Calculations on L12 ScAl3 (111) (film 14.1 angstroms in thickness) with PET-OMat-S (machine-learned potential) yield a surface energy γ of 1.13 J m⁻².

Calculations on the (100) surface of InGaS2 [Pmn21] (7.5 Å film) with r²SCAN+D3(BJ) yield an ionization energy of 6.11 eV.

With DFT (PBEsol), we obtain for Pd5Pt3Se8 [P1] a ρ of 9.330 g cm⁻³, a nearest-neighbor distance averaged over all atoms of 2.430 Å, a unit-cell parameter a of 6.706 Å, a b-axis length of 6.710 Å, a c of 6.918 Å and a mean bond length at the Pd site for 4-fold coordination of 2.440 Å.

With HSE06@PBE, we obtain for a slab model of the (11-20) surface of Ga2AlP2Sb (approximately 8 Å thick, indexed in the ordered unit cell, with As on the outermost Sb sites) a calculated band gap of 1.58 eV.

With DFT (r2SCAN), we obtain for an Al substitutional on Si in MnP-type NiSi (1-in-16 replacement) a DOS near E_F (about ±0.4 eV) of 0.253 states/eV per atom.

With WC, we obtain for LiGd3Ag4 [Im-3m] (remark: doubtful) a DOS near E_F (about ±0.4 eV) of 1.463 states/eV per atom.

Calculations on Ta2NbCr3N6 [P31m] with SCAN (remark: doubtful: it includes the strain energy of another functional's geometry) yield a ΔH_mix relative to NbCrN2 (P3m1) and TaCrN2 (P3m1) of -5.143 meV/atom.

With HSE06@PBE, we obtain for Cd5SeTe4 [Cm] a calculated band gap of 1.13 eV. In the lab, Cd5SeTe4 (alloy, F-43m) shows a band gap of 1.43 eV (photoluminescence).

Calculations on a two-dimensional structure of SnSeTe with DFT (r2SCAN) yield a DOS near E_F (about ±0.4 eV) of 0.225 states/eV per atom.

With DFT-LDA, we obtain for layered hexagonal AlN (11-20) [P6_3/mmc] (film 5.0 angstroms in thickness) an ionization energy of 5.32 eV. Experiment gives AlN (P63mc) an ionisation energy of 9.5 eV (air-exposed epitaxial film, unchanged after sputter and anneal, synchrotron ARUPS).

Calculations on TaRuN [P4/nmm] with PET-MAD-S 1.6 (machine-learned potential) (remark: without LO-TO splitting) yield a highest phonon wavenumber at q = 0 (without LO–TO splitting) of 670 cm-1.

Calculations on Au2Ag3Pd3In2 [Pm] with DFT (PBE) yield a V/N of 18.2 Å³/atom.

With DFT-LDA, we obtain for an Al substitutional on Ge in TaGe2 [P3_212] (1-in-18 replacement) a DOS near E_F (about ±0.4 eV) of 0.319 states/eV per atom.

With PBE0, we obtain for a sheet of tolbachite (CuCl2) [C2/m] (2 layers) a largest single-site spin moment (m_max) of 0.655 μ_B.

With DFT (PBE), we obtain for CuPt-ordered GaAlAs2 (11-20) (film 4.0 angstroms in thickness) (remark: doubtful: it includes the strain energy of another functional's geometry) a surface energy γ of 0.50 J m⁻².

Calculations on the (001) surface plane of valentinite (Sb2O3) (film 10.8 angstroms in thickness) with MACE-MPA-0 (machine-learned potential) yield a surface energy γ of 0.61 J m⁻².

With DFT (r2SCAN), we obtain for a sheet of 2H-MoTe2 [P63/mmc] (3 layers) a calculated direct band gap of 1.148 eV. When bulk MoTe2 (P63/mmc) is measured, the smallest direct gap is 1.06 eV (spectroscopic ellipsometry).

Calculations on a Ca substitutional on Sc (site 2 of 2) in Sc4InN5 [R-3m] (25% Ca doping) with optB88-vdW yield a calculated max. energy gap near E_F of 0.974 eV and a calculated ε(lowest unoccupied) − ε(highest occupied) of 0.000 eV.

Calculations on WMo3Se4Te4 [Pm] with DFT-LDA yield a calculated max. energy gap near E_F of 0.608 eV and a calculated ε(lowest unoccupied) − ε(highest occupied) of 0.608 eV.

Calculations on a Hf substitutional on Nb (3-fold site) in Nb4C3Si MAX phase (12.5% Hf doping) with DFT (r2SCAN) yield a unit-cell parameter a of 3.191 Å, a c of 23.10 Å, a mean distance between the dopant and its 3 nearest neighbours of 2.239 Å and a volumetric strain based on volume per atom of 1.270 %.

With r²SCAN+rVV10, we obtain for WReS2Te2 [Pm] a DOS near E_F (about ±0.2 eV) of 0.412 states/eV per atom.

With rev-vdW-DF2, we obtain for a sheet of CdCl2 [R-3m] (4 layers) an electron affinity (EA) of 4.64 eV.

Calculations on Nb3WS5Te3 [Cm] with PET-OMat-S (machine-learned potential) (remark: doubtful: it includes the strain energy of another functional's geometry) yield a formation energy of -0.72 eV/atom.

Calculations on trirutile CoSb2O6 (100) (film 9.3 angstroms in thickness) with DFT (PBEsol) yield a DOS near E_F (about ±0.2 eV) of 0.252 states/eV per atom, a spin polarization near the Fermi level of -79.37 % and a largest single-site spin moment (m_max) of 2.611 μ_B.

With AM05, we obtain for NaLiGa8 (010) [C2/m] (film 8.4 angstroms in thickness) (remark: doubtful: it includes the strain energy of another functional's geometry) a surface energy γ of 0.64 J m⁻².

With DFT (PBEsol), we obtain for Pb3SeTe2 (10-10) [P-3m1] (film 3.9 angstroms in thickness) a nearest-neighbor distance averaged over all atoms of 2.898 Å, an extent of the slab's atomic coordinates along the surface normal of 2.284 Å and a minimum distance between any two atoms of 2.841 Å.

With DFT (PBEsol), we obtain for Cs2Te (001) [Pnma] (film 5.7 angstroms in thickness) an electron affinity (EA) of 0.92 eV. When Cs2Te (Pnma) is measured, the electron affinity is 0.2 eV (p-type).

With MS2, we obtain for Cd3ZnTe3Se [R3m] (remark: doubtful: it includes the strain energy of another functional's geometry) a ΔH_mix relative to Cd3ZnSe4 (P-43m) and Cd3ZnTe4 (P-43m) of 11.02 meV/atom.

Calculations on a Bi substitutional on Sb in pyrite-type PtSb2 [Pa-3] (12.5% Bi doping) with DFT (PBE) yield a DOS near E_F (about ±0.4 eV) of 0.234 states/eV per atom.

With RPBE, we obtain for WN2 (11-20) [P6_3/mmc] (film 8.8 angstroms in thickness) a vacuum work function of 3.71 eV.

With DFT (PBEsol), we obtain for CrGe2S3 [Immm] a DOS near E_F (about ±0.4 eV) of 0.276 states/eV per atom, a spin polarization near the Fermi level of 90.38 % and a largest single-site spin moment (m_max) of 3.503 μ_B.

Calculations on SbPbAsO6 (11-20) [P312] (film 7.8 angstroms in thickness) with HSE06@PBE yield an electron affinity (EA) of 4.15 eV.